compound	symmetry	case	theory	remark	result	lab value
hexagonal Ag1 Ba2 Bi2 Li1	No. 187	-	HSE06	-	theoretical band-gap energy 0.3 eV	-
LiYTe2	Pnma	-	r²SCAN	-	enthalpy of formation -1.5 eV per atom	-
brannerite-type CuV2O6	No. 12	-	r²SCAN	-	calculated density 4.38 g/cm³; decomposition energy (negative if stable) 8 meV per atom; cohesive energy 5.48 eV per atom	-
tetragonal Fe2 H2 O7 Sr3	No. 139	-	PBE	-	enthalpy of formation -1.9 eV per atom	-
orthorhombic B1 Rh1 W1	No. 62	-	PBE	-	calculated density 13.95 g/cm³; cohesive energy 7.06 eV per atom; electronic DOS g(E_F) 0.28 per eV per atom	-
cubic B1 P1	No. 225	-	PBE	-	atomic volume 10 Å^3/atom	B1 P1 (F-43m): volume 11.68 Å³/atom (diffraction)
orthorhombic Ag1 Sb1 Yb1	No. 62	-	r2SCAN+rVV10	-	theoretical band-gap energy 0.0 eV	-
Mg2MnH7	P-421m	-	r²SCAN	-	enthalpy of formation -0.2 eV per atom	-
tetragonal Cu1 O3 Se1	No. 129	-	r2SCAN+rVV10	-	magnetic moment 0.0 μ_B/atom	Cu1 O3 Se1 (Pnma): saturation moment per atom 0.16 μB (powder, SQUID magnetometry in 1 T)
vacancy-ordered double perovskite Rb2SnBr6	No. 225	-	G0W0@r2SCAN	-	theoretical difference between the direct and fundamental G0W0 band gaps without excitonic effects 0.00 eV	-
tetragonal As2 La1 Mg1	No. 129	no spin	r²SCAN	-	theoretical band-gap energy 0.0 eV	-
orthorhombic Be2 C1 K1 N3	No. 63	-	r2SCAN+rVV10	-	atomic volume 13 Å^3/atom	-
cubic F1 Hf1 O3 Y1	No. 227	-	r2SCANh	-	magnetic moment 0.0 μ_B/atom	-
trigonal B2 Ge1 Mg1 O6	No. 163	-	r²SCAN	-	decomposition energy (negative if stable) 19 meV per atom	-
NiAlSi	F-43m	-	r²SCAN	-	enthalpy of formation -0.5 eV per atom	-
SmGa3Al	I-4m2	-	r²SCAN	4f moments left out	magnetic moment 0.0 μ_B/atom	-